## CsGdZnTe₃ (Cmcm), geometry optimized at the r²SCAN+rVV10 level
r2SCANh results
calculated minimum direct band gap: 2.29 eV
lab value: band gap = 2.13 eV (single crystal, single-crystal optical absorption)

## alpha-BiBO (C2)
BEEF-vdW results
calculated minimum direct band gap: 4.36 eV

## Pb₂VO₂(SeO₃)₂Cl (P2₁)
r2SCAN0 results
calculated minimum direct band gap: 3.69 eV

## CaZnOS (calcium zinc oxysulfide) (P6₃mc)
HSE06+D3 results
calculated minimum direct band gap: 4.18 eV
lab value: band gap = 3.7 eV (hexagonal)

## Tl3AsS4 (Pnma), on the r2SCAN+rVV10 structure
r2SCAN0 results
calculated minimum direct band gap: 3.08 eV
lab value: band gap = 1.8 eV

## InSb₂S₄Cl (C2/m)
HSE06, corrected for spin-orbit coupling results
calculated minimum direct band gap: 2.26 eV
lab value: band gap = 1.8 eV (UV-vis diffuse reflectance)

## marcasite iron ditelluride
HSE06, corrected for spin-orbit coupling results
calculated minimum direct band gap: 1.69 eV

## Sr(OH)₂ (strontium dihydroxide) (Pnma)
r2SCAN+rVV10 results
calculated minimum direct band gap: 4.93 eV

## Tl2Cd2(SO4)3 (P213)
HSE06 results
calculated minimum direct band gap: 6.07 eV

## Ag7AsS6 (P213)
HSE06 results
calculated minimum direct band gap: 1.57 eV

## zinc-blende beryllium sulphide, single point on the r2SCAN geometry
CAM-B3LYP results
calculated minimum direct band gap: 9.91 eV

## alpha-BaZn₂As₂ (Pnma)
HSEsol results
calculated minimum direct band gap: 0.68 eV

## defect chalcopyrite zinc selenogallate, single point on the r2SCAN geometry
G0W0 from PBE results
calculated minimum direct band gap: 2.61 eV
lab value: band gap = 2.2 eV (defect chalcopyrite, 298 K, approximate)

## chalcopyrite cadmium silicon diarsenide
B3LYP results
calculated minimum direct band gap: 1.27 eV
lab value: band gap = 1.55 eV (chalcopyrite)

## orthopyroxene-type manganese metagermanate
rev-vdW-DF2 results
calculated minimum direct band gap: 0.28 eV

## BaMnO₃ (barium manganese trioxide) (P6₃mc)
BEEF-vdW results
calculated minimum direct band gap: 2.25 eV

## GdFeO3-type barium zirconium trisulfide, geometry optimized at the r²SCAN+rVV10 level
LAK results
calculated minimum direct band gap: 1.59 eV
lab value: band gap = 1.7 eV (distorted perovskite, powder, photoluminescence and diffuse reflectance)

## berndtite (tin(IV) sulfide) (P3̄m1), geometry optimized at the r²SCAN+rVV10 level
G0W0 from PBE results
calculated minimum direct band gap: 2.78 eV
lab value: smallest direct gap = 2.88 eV (optical measurement)

## wakefieldite-(Nd) (neodymium orthovanadate)
LAK results
remark: 4f levels left out
calculated minimum direct band gap: 3.41 eV
lab value: optical gap = 3.72 eV (zircon, single crystal, 298 K, direct, optical absorption)

## antifluorite dimagnesium germanide (Fm3̄m), single point on the r2SCAN geometry
an optimally tuned hybrid with spin-orbit coupling results
calculated minimum direct band gap: 1.61 eV
lab value: smallest direct gap = 1.6 eV (fluorite, Γ15 to Γ1 transition, from optical spectra)

## defect chalcopyrite cadmium indium telluride, geometry optimized at the r²SCAN+rVV10 level
HSE06 results
calculated minimum direct band gap: 1.67 eV
lab value: smallest direct gap = 1.25 eV

## Tl₂BiP₂S₇ (C2/c), geometry optimized at the r²SCAN+rVV10 level
LAK results
calculated minimum direct band gap: 2.65 eV

## DyNiSb (F-43m)
r2SCAN+D3 results
remark: 4f levels left out
calculated minimum direct band gap: 1.36 eV

## orthorhombic antimony(III) selenide (Pnma)
B3LYP results
calculated minimum direct band gap: 2.00 eV
lab value: smallest direct gap = 1.22 eV